DFT results

tetragonal AgSe (I4/m) by GGA-PBEsol -> average volume per atom 23.8 A^3/atom
monoclinic Ba4SiGe3 (Cm), uniaxially strained by +1.6% along [010] by HSE06 -> theoretical bandgap 0.00 eV
rhombohedral GaAu2RhSc4 (R-3m) by GGA-PBEsol -> density of states within about 0.2 eV of the Fermi energy 0.672 states/eV per atom, G_VRH 39.03 GPa, aggregate Young's modulus Y (VRH) 105.2 GPa, C11 174.0 GPa, C12 95.93 GPa, C13 73.38 GPa
LaCuF6 (R-3m) by SevenNet-0 (machine-learned potential) -> average volume per atom 12.3 A^3/atom
trigonal Al2LuYO6 (P-3m1) by LDA -> effective mass of electrons 0.38 m_e
rhombohedral Cd4Ni3 (R-3m) by r²SCAN -> density of states within about 0.2 eV of the Fermi energy 0.503 states/eV per atom
Mg3SnSe2Te2 (R3m) by GGA-PBEsol -> theoretical E_g (direct) 1.151 eV
SiC (P-4m2) by HSEsol -> density of states within about 0.2 eV of the Fermi energy 0.175 states/eV per atom
triclinic C20H16Cl4Cu4As4 (P-1) by r2SCAN+rVV10 (remark: doubtful: it includes the strain energy of another functional's geometry) -> ΔH_f -0.01 eV atom⁻¹
orthorhombic Sn4SbAs2 (Ama2) by PET-OMat-S (machine-learned potential) -> shear sound speed (polycrystalline) 0.986 km s⁻¹, elastic-constant Debye temperature T_D 105.1 K
hexagonal In3Pd2Y3 (P-62m) by rMS-RPBEl -> density of states within about 0.2 eV of the Fermi energy 0.575 states/eV per atom
Nb5O2 (I4/mmm) by HSE06+D3(BJ) -> ΔH_f -1.06 eV atom⁻¹
tetragonal RhCoZrMg (P-42m) by GGA-PBEsol -> C33 238.1 GPa, C44 69.21 GPa, Poisson's ratio (Voigt–Reuss–Hill average) 0.311, longitudinal sound speed in the polycrystalline material 5.552 km s⁻¹, shear sound speed (polycrystalline) 2.909 km s⁻¹, elastic-constant Debye temperature T_D 391.6 K
Cu6Si (P4/mmm) by LDA -> ΔH_f 0.04 eV atom⁻¹
tetragonal ScLaLi6 (P4/mmm), using the Mg6LaSc cell parameters by r²SCAN -> mean nearest-neighbour distance 3.115 Å, average first-shell bond length around the Li site 3.357 Å
C (Fd-3m) by GW (G0W0@PBE) -> theoretical bandgap 5.49 eV [measured: band gap 5.4 eV (diamond, 300 K)]
HgTe (F-43m), -1% biaxial strain in the (110) plane by GGA-PBEsol -> average volume per atom 34.2 A^3/atom [measured: unstrained HgTe (F-43m): volume 33.85 Å³/atom (diffraction)]
Mg2CrN3 (C2/c), on the lattice of Mg2WN3 by r²SCAN -> magnetization M 0.17 Bohr magnetons per atom
NaLaPb2O6 (P4/mmm) by PBEsol+D3(BJ) -> density of states within about 0.2 eV of the Fermi energy 0.206 states/eV per atom
monoclinic AlTlPAs (Cm) by r²SCAN -> average volume per atom 24.9 A^3/atom
rock-salt ZrC (Fm-3m) by r²SCAN -> bulk modulus B 231 GPa [measured: bulk modulus 214.2 GPa (NaCl type (B1), 298 K, porous sample, density 6.118 g/cm3)]
Ti2ScN (R-3m) by r2SCAN+rVV10 -> density of states within about 0.2 eV of the Fermi energy 1.029 states/eV per atom, Fermi-surface average of v_F 2.047 10⁵ m/s
tetragonal Au2BaO2 (I4_1/amd) by LDA -> directional harmonic mean hole mass ⟨1/m_h*⟩⁻¹ 0.400 m_e
Y4Al5Zn (Amm2), +1% uniaxial strain along [100], other dimensions held by MACE-MPA-0 (machine-learned potential) -> elastic strain energy 0.949 meV per atom, longitudinal stress in uniaxial tension (+) or compression (−) 1.364 GPa
t-ZrO2, +2.25% shear, axes [100] and [001] by r²SCAN (remark: doubtful) -> directional harmonic mean hole mass ⟨1/m_h*⟩⁻¹ 1.539 m_e
orthorhombic Sn2MgSrSe4 (Cmmm) by PET-OMAD-S (machine-learned potential) -> relative energy vs. P2/m ordering -60.75 meV per atom
tetragonal NiCu3 (P4/mmm) by GGA-PBEsol -> average volume per atom 11.1 A^3/atom
monoclinic YS2 (C2/m) by r²SCAN -> shear sound speed (polycrystalline) 2.990 km s⁻¹, elastic-constant Debye temperature T_D 350.2 K
Mg2Cd3SSe4 (Imm2) by GGA-PBEsol -> lowest zone-center optical phonon frequency (negative if imaginary) 38.31 1/cm
tetragonal GaDyH4F2 (I4/mmm) by EV93 -> theoretical bandgap 0.00 eV
trigonal Sn2CaTe3 (P-3m1), -2% equibiaxial strain in (0001) by HSE06 -> theoretical bandgap 0.95 eV
ScPd2Co (P4/mmm) by MACE-MPA-0 (machine-learned potential) -> ΔH_f -0.54 eV atom⁻¹